First-principles data

Compound; Symmetry; System; Method; Remark; Result; experiment
pyrochlore-type In2Si2O7; -; (001) biaxial strain, ε = +1%; MACE-MPA-0+D3(BJ) (machine-learned potential); -; "strain energy 2.761 meV/atom; average in-plane stress (tensile positive) 4.495 GPa"; -
triclinic Ti2Co3NiSiGe3; P1, #1; under uniaxial strain of +1% in the [100] direction; r²SCAN; -; "average DOS within approximately ±0.2 eV of the Fermi level 0.711 states/eV per atom; strain energy 0.973 meV/atom; applied uniaxial stress (σ > 0 for tension) 2.120 GPa"; -
monoclinic In4P2BiSb; Pm, #6; Pm atomic arrangement with 50% mixed pairs; LAK; doubtful: it includes the strain energy of another functional's geometry; relative energy vs. Pmm2 ordering 0.571 meV/atom; -
orthorhombic Ba2ScNbO6; Amm2, #38; (010) biaxial strain, ε = -1.5%; PET-OMat-S (machine-learned potential); -; "strain energy 5.415 meV/atom; average in-plane stress (tensile positive) -4.034 GPa"; -
cubic Ni3Sn; Pm-3m, #221; lattice parameters set to Ni3Fe values; GGA-PBEsol; -; "average DOS within approximately ±0.2 eV of the Fermi level 0.542 states/eV per atom; average band velocity magnitude at E_F 1.910 10⁵ m/s; G_VRH 151.5 GPa; VRH Young's modulus 402.2 GPa; elastic stiffness constant C11 520.3 GPa; elastic stiffness constant C12 322.7 GPa"; -
tetragonal SrRhIrGe2; I-4m2, #119; -; HSE12; -; calculated VBM–CBM gap 0.00 eV; -
rhombohedral CO2; R-3c, #167; -; r2SCAN+D3(BJ); -; average volume per atom 13.9 Å³/atom; CO2 (Pa-3): volume = 14.82 Å³/atom (150 K, diffraction)
tetragonal Y2NiGa; P4/mmm, #123; -; r²SCAN; -; enthalpy of formation -0.51 eV atom⁻¹; -
triclinic C16H8N2; P-1, #2; under an applied pressure of 2 GPa; r2SCAN+D3(BJ); -; average volume per atom 9.1 Å³/atom; C16H8N2 (P-1) at ambient pressure: volume = 10.40 Å³/atom (293 K, diffraction)
rhombohedral FePd2Au; R-3m, #166; -; vdW-DF-cx; -; net magnetic moment μ 0.90 μB/atom; -
tetragonal BaMg2P2; I4/mmm, #139; -; MACE-MPA-0 (machine-learned potential); -; average volume per atom 24.1 Å³/atom; -
Hf2Sn3S4Se6; P3m1; +1.5% biaxial strain in the (0001) plane, other dimensions held; LDA; -; electron effective mass m* 0.47 m₀; -
monoclinic Mo5Fe3Ni2; Cm, #8; under an applied pressure of 10 GPa; HSE; -; "average DOS within approximately ±0.2 eV of the Fermi level 0.470 states/eV per atom; spin polarization near the Fermi level -7.10 %; largest atomic spin magnetic moment 3.242 μ_B"; -
monoclinic ordered Ba0.2Sr0.8O; C2/m, #12; -; rigid-ion Morse (force field); without LO-TO splitting; highest phonon wavenumber at q = 0 (without LO–TO splitting) 446 cm-1; -
Si2H2Cl4; P21/c; +1.5% uniaxial strain along [001], other dimensions held; r2SCAN+rVV10; doubtful; m_h* (harmonic average over directions) 6.704 m₀; -
tetragonal Ta4Fe5Ge; P4/mmm, #123; lattice parameters set to V4Fe5Ge values; LDA; -; net magnetic moment μ 0.32 μB/atom; -